Calculated properties

Task: estimate the PBEsol result for Mg4S2SeTe (R3m).
Answer: elastic constant C13 32.19 GPa, elastic constant C33 80.64 GPa, elastic constant C44 11.51 GPa, Poisson's ratio (Hill average) 0.359, longitudinal speed of sound in a polycrystal 4.787 km/s and transverse speed of sound in a polycrystal 2.247 km/s

Task: estimate the HISS result for InAl3P2Sb2 (P3m1).
Answer: volume 26 Å³/atom

Task: estimate the PBEsol result for Ga (Cmcm).
Answer: volume 18 Å³/atom
Experiment gives Ga (Cmcm) a volume of 18.68 Å³/atom (257 K, diffraction).

Task: estimate the LDA result for Ca6ZrSe8 (Fm-3m) (-0.75% biaxial strain in the (001) plane).
Answer: theoretical band gap 1.5 eV

Q: What does r2SCAN give for LuSb2O4Cl (P4/mmm) (+2.4% biaxial strain in the (100) plane, other dimensions held)?
A: The energy relative to the unstrained cell is 9.563 meV/atom and the mean in-plane stress, positive in tension is 3.932 GPa.

Q: What does PET-OMAD-S (machine-learned potential) give for MoAl5 (R-3c)?
A: The volume is 15 Å³/atom.
As measured, MoAl5 (R-3c) has a volume of 15.47 Å³/atom (diffraction).

Q: What does r2SCAN give for HfRu2TiO8 (Cmmm)?
A: The density is 6.973 g/cm³, the mean distance to the nearest neighbour is 1.971 Å, the lattice constant a is 6.556 Å, the lattice constant b is 6.584 Å, the lattice constant c is 6.140 Å and the mean distance from the Ru site to its 6 nearest neighbours is 1.982 Å.

Task: estimate the r2SCAN result for Ta3W6NbNi2 (Immm).
Answer: density 16.32 g/cm³, mean distance to the nearest neighbour 2.689 Å, lattice constant a 4.430 Å, lattice constant b 8.874 Å, lattice constant c 9.608 Å and mean distance from the Ni site to its 8 nearest neighbours 2.722 Å